Simulation summary

Calculations on tetragonal ZnPbSe2 (No. 123) with MACE-MPA-0 (machine-learned potential) yield an atomic volume of 25.0 Å3/atom.

With PET-OMat-S (machine-learned potential), we obtain for orthorhombic Au4InPbSb2 (No. 69) an atomic volume of 24.6 Å3/atom.

Calculations on Ir4Co (R-3m) with r2SCAN yield a wavenumber of the lowest-lying optical phonon at the Brillouin zone centre (negative if imaginary) of 69.71 1/cm.

With PBEsol, we obtain for TaNbP4 (P1) a polycrystalline shear modulus in the Voigt-Reuss-Hill approximation of 115.0 GPa, a VRH Young's modulus of 282.0 GPa, a ν_VRH of 0.226, a longitudinal sound velocity vl (polycrystalline) of 6.782 km s⁻¹, a transverse elastic wave velocity in the polycrystal of 4.036 km s⁻¹ and an elastic Debye temperature θD of 532.6 K.

With v2-sregTM, we obtain for a (10-10)-oriented surface of ReB2-type ruthenium diboride (No. 194) (t_film = 10.0 Å) a theoretical Eg of 0.00 eV. When bulk RuB2 (Pmmn) is measured, the band gap is 0 eV (a metal, no gap).

Calculations on the (11-20) surface of In5Te2SeS2 (R-3m) (6.2 Å film) with r2SCAN yield a nearest-neighbor distance averaged over all atoms of 2.758 Å, a film thickness measured between the outermost atomic centers of 4.653 Å and a minimum interatomic distance of 2.590 Å.

Calculations on an atomically thin sheet of monoclinic Hf2TiS2Se4 (No. 12) (1-layer slab) with r2SCAN+D3(BJ) yield an enthalpy of formation of -1.48 eV per atom.

Calculations on orthorhombic Ba6Mg2In (No. 69) with PET-MAD-S 1.6 (machine-learned potential) (remark: without LO-TO splitting) yield an ω_max(Γ) of 153 1/cm.

With HISS, we obtain for a slab cut parallel to the (110) plane of magnesium fluoride (MgF2) (thickness ~10 Å, Cl replacing the outermost F atoms) a theoretical lowest direct band-gap energy E_dir of 4.968 eV.

With SG4, we obtain for HfTiS4 (Imma) (remark: doubtful: the cell and its end members may not have kept one structure) a ΔE_mix vs. Fd-3m TiS2 and Fd-3m HfS2 of 12.80 meV per atom.

Calculations on the (010) surface of YZr5N6 (C2/m) (4.9 Å film) with MS-PBEl (remark: doubtful: it includes the strain energy of another functional's geometry) yield a surface energy σ of 2.93 J/m^2.

Calculations on Zn on the Mg site in tetragonal Mg2WPd9 (No. 123) (1/8 substitution) with HSE06 yield a mean density of states in a window of roughly ±0.4 eV centred on EF of 0.367 states/eV per atom.